First-principles data

## NaLiTaNbO6 (space group R3, no. 146), superlattice with 1/1 periodicity
GW (G0W0@PBE) results
computed band gap: 4.75 eV

## Ga3As2Sb (space group I-4m2, no. 119)
HSE06 hybrid DFT results
computed band gap: 0.57 eV

## Zr2CN (space group P-3m1, no. 164), superlattice with 1/1 periodicity
TPSS results
computed band gap: 0.00 eV

## A15 Mo3Si (space group Pm-3n)
DFT (PBEsol) results
computed band gap: 0.00 eV
expt.: band gap 0 eV (a metal, no gap)

## Cd2AsI, isolated sheet, two monolayers stacked with a 180° twist, iodine above arsenic
revPBE+D3(BJ)+SOC results
remark: doubtful: the gap is so narrow that the bands may be crossed or inverted
computed band gap: 0.08 eV

## Bi2Te2Se, isolated sheet
HSE06 hybrid DFT results
computed band gap: 1.39 eV

## V2CAs MAX phase
MS2 results
computed band gap: 0.00 eV
expt.: band gap 0 eV (MAX phase, a metal, no gap)

## MoTeSe (space group P6_3mc, no. 186)
DFT-LDA results
computed band gap: 0.56 eV